| Compound | Space group | System | Method | Remark | Result | observed |
|---|---|---|---|---|---|---|
| CoNi4 | I4/m, tetragonal | - | LDA | - | M_orb for the most magnetic atomic species 0.065 μ_B; Voigt-Reuss-Hill Poisson ratio ν_VRH 0.292; aggregate compressional wave velocity V_P 6.606 km/s; transverse elastic wave velocity in the polycrystal 3.577 km/s; θ_D from the mean sound velocity 551.1 K | - |
| KNbO6Sc2 | R3, rhombohedral | - | LDA | - | cell volume per atom 12 Å3/atom | - |
| AlB5N4P2 | P-6m2, hexagonal | - | rev-vdW-DF2 | - | calculated smallest valence-to-conduction band gap at the same k-point 1.108 eV | - |
| CrSi6V2 | C222, orthorhombic | - | GGA-PBEsol | - | calculated band gap E_g 0.0 eV | - |
| BeCd3S2Se2 | R3m | - | GGA-PBEsol | - | cell volume per atom 24 Å3/atom | - |
| Co7Ni5 | Pmm2, orthorhombic | uniaxial [001] strain of +1% | EAM (force field) | - | E_strain 0.408 meV atom⁻¹; uniaxial stress (tension positive) 1.033 GPa | - |
| Co2Si2Ta | I4/mmm, tetragonal | - | HSE | doubtful: it includes the strain energy of another functional's geometry | formation energy per atom -0.4 eV atom⁻¹ | - |
| BaPb2Te3 | P-3m1, trigonal | - | PET-OMAD-S (machine-learned potential) | - | lowest optical phonon frequency at Γ (imaginary shown as negative) 42.09 cm-1 | - |
| Co2PbSn3 | Fmm2, orthorhombic | - | optB86b-vdW | - | formation energy per atom 0.0 eV atom⁻¹ | - |
| Hf6SnBi2 | P-62m | - | HISS | - | DOS within ~0.2 eV of E_F 0.271 states/eV per atom | - |
| ZnSiO3 (zinc metasilicate) | Ibam, orthorhombic | uniaxial [001] strain of -1% | LDA | - | calculated band gap E_g 3.4 eV | - |
| NbP6O12 | R-3 | - | rev-vdW-DF2 | - | DOS within ~0.4 eV of E_F 0.273 states/eV per atom | - |
| InAl2N2Sb | P3m1 | - | HSE | - | DOS within ~0.2 eV of E_F 0.152 states/eV per atom | - |
| Fe2PtAu3Ir2 | Pmmm | +0.8% biaxial strain in the (010) plane | GGA-PBEsol | - | DOS within ~0.2 eV of E_F 1.019 states/eV per atom; spin polarization near the Fermi level -48.95 %; largest on-site spin moment 3.156 μ_B; E_strain 1.327 meV atom⁻¹; mean in-plane stress (negative in compression) 1.832 GPa | - |
| AuO2Sc | R-3m, rhombohedral | - | r²SCAN | - | calculated smallest valence-to-conduction band gap at the same k-point 2.284 eV | - |
| full-Heusler Co2FeGa | - | - | GGA-PBEsol | - | magnetic moment 1.2 μ_B/atom | net moment 1.26 μB/atom |
| AgLa2Sc | I4/mmm, tetragonal | lattice parameters set to La2YAg values | GGA-PBEsol | - | DOS within ~0.2 eV of E_F 1.343 states/eV per atom | - |
| BaCaO6Ti2 | Pmm2, orthorhombic | +2.4% biaxial strain parallel to (100) | MACE-MPA-0 (machine-learned potential) | - | cell volume per atom 13 Å3/atom | - |
| Cl2HK | P21/m, monoclinic | - | r2SCAN+rVV10 | - | formation energy per atom -1.4 eV atom⁻¹ | - |
| Co2Fe2Mn3 | R3m, rhombohedral | - | GGA-PBEsol | - | formation energy per atom 0.0 eV atom⁻¹ | - |
| AgBaO4P | P-421m, tetragonal | - | SevenNet-0 (machine-learned potential) | - | highest phonon frequency at q = 0 for the cell used in the calculation 955.5 cm-1; energy relative to the ordered I-4 structure 53.03 meV atom⁻¹ | - |
| Mn3Si | Pm-3n | at 4 GPa | SevenNet-0 (machine-learned potential) | - | cell volume per atom 11 Å3/atom | Mn3Si (Fm-3m) at ambient pressure: volume 11.67 Å³/atom (diffraction) |
| Al6CaPd | P4/mmm, tetragonal | - | HSE | - | DOS within ~0.2 eV of E_F 0.240 states/eV per atom | - |
| AuIn2Pd | P-3m1, trigonal | - | r²SCAN | - | DOS within ~0.2 eV of E_F 0.402 states/eV per atom; mean Fermi speed 9.574 10⁵ m/s; Hill-averaged shear modulus G_H 14.84 GPa; Young's modulus E in the Hill approximation 42.32 GPa; elastic stiffness c11 100.0 GPa; elastic stiffness c12 93.76 GPa | - |